Calculated properties

Within SevenNet-l3i5+D3(BJ) (machine-learned potential), AuTeI [P21/c] (+1.5% biaxial strain in the (010) plane) (remark: doubtful: it relaxed to a cell whose proportions differ from the given one's by over 8%) is found to have an average volume per atom of 30.3 Å^3/atom. When unstrained AuTeI (P21/c) is measured, the volume is 32.36 Å³/atom (diffraction).

Within HSE06, Sn₂TiS₃Se₃ [P3m1, No. 156] is found to have a calculated bandgap energy of 0.92 eV.

Within rigid-ion Morse (force field), BaSrTi2O6 [R3m] (-1% biaxial strain in the (0001) plane) (remark: doubtful) is found to have an E_strain of 2.986 meV atom⁻¹ and an average in-plane normal stress (+ tensile, − compressive) of -3.931 GPa.

Within PBE, Ge₃Si₁₃ [Cm, No. 8] is found to have a direction-averaged hole mass m_h (harmonic mean) of 0.194 m_e.

cubic perovskite RuSrO₃ was studied in PBE (remark: not the ground state), where its average volume per atom equals 12.6 Å^3/atom. As measured, RuSrO3 (Pnma) has a volume of 12.08 Å³/atom (diffraction).

Ga₄InP₅ [I4̄m2, No. 119] was studied in PBEsol, where its calculated density equals 4.319 g cm⁻³, its average nearest-neighbor distance ⟨d_NN⟩ equals 2.378 Å, its a-axis lattice constant equals 3.901 Å, its lattice parameter c equals 27.72 Å and its average distance from the P site to its 4 nearest neighbors equals 2.394 Å.

rock salt YAs [Fm3̄m, No. 225] (uniaxially strained by -2.25% along [001], zero transverse strain) was studied in PBE, where its density of states within about 0.2 eV of the Fermi energy equals 0.112 states/eV per atom, its E_strain equals 7.688 meV atom⁻¹ and its uniaxial stress (tension positive) equals -4.602 GPa.

Within MACE-MPA-0 (machine-learned potential), PdSr₂O₃ [Immm, No. 71] is found to have a lowest optical-branch frequency at the BZ center (negative for an imaginary mode) of -80.86 cm⁻¹.

Within Stillinger-Weber (force field), ZnSe (-1% uniaxial strain parallel to [111]) is found to have an average volume per atom of 22.7 Å^3/atom. As measured, unstrained ZnSe (F-43m) has a volume of 22.55 Å³/atom (diffraction).

TiGeSi [Fdd2] (+1.5% uniaxial strain along [010]) was studied in r2SCAN, where its average volume per atom equals 15.0 Å^3/atom.

AlIn₃Sb₃As [Pm, No. 6] was studied in PBE, where its calculated density equals 5.118 g cm⁻³, its average nearest-neighbor distance ⟨d_NN⟩ equals 2.720 Å, its a-axis lattice constant equals 7.444 Å, its lattice constant b equals 4.506 Å, its lattice parameter c equals 7.849 Å and its interaxial angle β in the conventional cell equals 90.27 °.

Within PBEsol, TiVO4 [Pnc2] (-1.2% biaxial strain in the (100) plane) is found to have an a-axis lattice constant of 4.907 Å, a lattice constant b of 4.424 Å, a lattice parameter c of 5.374 Å, a calculated density of 4.635 g cm⁻³, an average nearest-neighbor distance ⟨d_NN⟩ of 1.857 Å and a minimum first-shell distance around V of 1.850 Å.